Tl2Te (space group C2/c); HSE; ΔHf -0.34 eV per atom [measured: formation enthalpy -92 kJ/mol, or -0.318 eV/atom (298 K)]
monoclinic LiN3 (lithium azide) (space group C2/m); PBE+D3; ΔHf -0.18 eV per atom [measured: formation enthalpy 2.6 kcal/mol (298 K)]
cyanospinel potassium mercuricyanide; optB88-vdW; ΔHf -0.02 eV per atom [measured: formation enthalpy -32.2 kJ/mol]
monoclinic Berthollet's salt; GGA-PBEsol; ΔHf -0.83 eV per atom [measured: formation enthalpy -93.5 kcal/mol (298 K)]
tetragonal CsInCl3 (space group I4/m); GGA-PBE; ΔHf -1.50 eV per atom
KTaO3 (space group Pm-3m); r²SCAN; ΔHf -2.92 eV per atom [measured: formation enthalpy -1408 kJ/mol (perovskite, powder, calorimetry)]
La4InSbS9 (space group P41212); HSE06, corrected for spin-orbit coupling; ΔHf -1.80 eV per atom
caesium nitrate-II; RPBE; ΔHf -0.89 eV per atom [measured: formation enthalpy -1.0244 eV/atom (298 K)]